Calculated properties

NaH6SeO6F (R3), keeping the NaH6TeO6F lattice by HSEsol => theoretical lowest direct band-gap energy E_dir 5.212 eV
RuTaO4 (Cmmm) by PET-OMat-S (machine-learned potential) => shear modulus (VRH average) 74.14 GPa, Hill-averaged Young's modulus 199.5 GPa, Poisson's ratio (Voigt–Reuss–Hill average) 0.345, isotropic aggregate V_P 6.136 km s⁻¹, shear sound speed (polycrystalline) 2.983 km s⁻¹, Θ_D (elastic) 442.2 K
InScAl2N4 (P-42m), keeping the InGaAl2N4 lattice by PBE => theoretical energy band gap 2.46 eV
Cd3In2SnO8 (Cm) by PBE (remark: doubtful: it includes the strain energy of another functional's geometry) => formation energy -1.28 eV/atom
TaMoSe2Te2 (P3m1), +0.8% biaxial strain in the (0001) plane by rev-vdW-DF2 => lattice parameter a 3.517 Å, unit cell dimension c 13.47 Å, calculated density 7.942 g/cm3, mean nearest-neighbour (NN) spacing 2.647 Å, smallest first-neighbour distance of molybdenum 2.576 Å, longest Mo–X distance (X = first-shell neighbor) 2.740 Å
ordered InTe0.5S0.5 (Ima2) by r2SCAN => theoretical lowest direct band-gap energy E_dir 0.187 eV
monoclinic CoGe (C2/m), under +4.5% shear between [010] and [100] by MACE-MPA-0 (machine-learned potential) => E_strained − E_unstrained 7.677 meV per atom, tangential stress 4.107 GPa
ordered Mg0.5Zn0.5O (P3m1), -2% [0001] uniaxial strain by PBE+D3(BJ) => E_strained − E_unstrained 1.654 meV per atom, axial stress under uniaxial loading (tensile positive) -1.893 GPa
SbNbO4 (Cmmm), at 4 GPa by PBEsol => theoretical energy band gap 0.25 eV; vs lab value: SbNbO4 (Pna21) at ambient pressure: band gap = 3.1 eV (powder, diffuse reflectance)
VNiAs (F-43m), keeping the VNiSb lattice by PBEsol => mean nearest-neighbour (NN) spacing 2.519 Å, average As-site bond length (4 nearest neighbors) 2.519 Å
Co5Cu (P-62m), +2.4% [1-100] uniaxial strain by PET-OMat-S (machine-learned potential) => atomic volume 11.1 A^3/atom
ordered Zr0.5Ti0.5N (P4/mmm), +1% [001] uniaxial strain by PBEsol => density of states N(E) averaged over approximately E_F ± 0.2 eV 0.413 states/eV per atom, E_strained − E_unstrained 1.784 meV per atom, axial stress under uniaxial loading (tensile positive) 5.082 GPa